First-principles data

| Compound | Symmetry | Case | Functional | Remark | Mean atomic volume [A^3/atom] | experiment |
|---|---|---|---|---|---|---|
| alpha-quartz SiO$_{2}$ | - | ε_[0001] = +1%, uniaxial | DFT (LDA) | - | 12.2 | unstrained SiO2 (P3221): volume 12.58 Å³/atom (298 K, diffraction) |
| Pb$_{5}$S$_{3}$Se$_{2}$ | No. 166 | ε_[0001] = -1.5%, uniaxial | CAM-B3LYP | - | 28.3 | - |
| TeS | P63mc | - | PET-MAD-S 1.6 (machine-learned potential) | - | 38.9 | - |
| CrF$_{3}$ | No. 167 | - | hybrid DFT (HSE06) | - | 12.3 | - |
| FrMnBr$_{2}$Cl | No. 63 | - | DFT-PBEsol | not the ground state | 31.2 | - |
| RbAu$_{3}$S$_{2}$ | No. 164 | - | hybrid DFT (HSE06) | - | 30.7 | - |
| high-pressure clinoenstatite (MgSiO$_{3}$) | No. 15 | - | DFT (r2SCAN) | - | 10.1 | MgSiO3 (Pbca): volume 10.42 Å³/atom (diffraction) |
| Ga$_{4}$P$_{3}$Sb | No. 38 | - | hybrid DFT (HSE06) | - | 22.3 | - |
| tetragonal LiBO$_{2}$ | - | - | r2SCAN+D3(BJ)-ATM | - | 7.1 | LiBO2 (P21/c): volume 9.26 Å³/atom (diffraction) |
| In4GaP5 | Imm2 | - | DFT (r2SCAN) | - | 24.6 | - |
| hexagonal-diamond Ge | P63/mmc | -2% uniaxial strain along [1-100] | rSCAN | - | 22.6 | unstrained Ge (Fd-3m): volume 22.63 Å³/atom (diffraction) |
| HgPbSSe | P63mc | - | hybrid DFT (HSE06) | - | 32.4 | - |
| Ge$_{6}$SiC | No. 156 | - | r2SCAN+rVV10 | - | 19.6 | - |
| Y$_{3}$Sc$_{2}$In$_{2}$N$_{7}$ | No. 166 | - | DFT-PBEsol | - | 12.9 | - |
| MgPbHg2S4 | I-42m | - | PET-OMAD-S (machine-learned potential) | - | 26.5 | - |
| Cu$_{7}$Si | No. 225 | ε_[110] = +1%, uniaxial | DFT (r2SCAN) | - | 11.5 | - |
| Zn$_{4}$SSe$_{3}$ | No. 156 | ε$_{biax}$ = -1% in the (0001) plane | hybrid DFT (HSE06) | - | 22.0 | - |
| In$_{3}$AlP$_{2}$As$_{2}$ | No. 160 | - | PET-OMat-S (machine-learned potential) | - | 26.5 | - |
| InGa$_{3}$Al$_{4}$Sb$_{8}$ | No. 160 | - | DFT-PBEsol | - | 29.6 | - |
| rhombohedral Al4C3 | R-3m | +2% biaxial strain in the (10-10) plane | PET-OMAD-S (machine-learned potential) | - | 11.8 | unstrained Al4C3 (R-3m): volume 11.42 Å³/atom (diffraction) |
| MoPt$_{2}$Zn | No. 123 | - | PET-OMat-S (machine-learned potential) | - | 15.0 | - |
| wurtzite GaP | No. 186 | ε$_{biax}$ = +1.2% in the (10-10) plane | PET-OMAD-S (machine-learned potential) | - | 20.4 | unstrained GaP (F-43m): volume 20.24 Å³/atom (diffraction) |
| NaSr$_{2}$InBr$_{6}$ | No. 146 | - | DFT-PBEsol | - | 35.4 | - |
| Ir$_{2}$BiSbP$_{2}$ | No. 4 | - | hybrid DFT (HSE06) | - | 18.9 | - |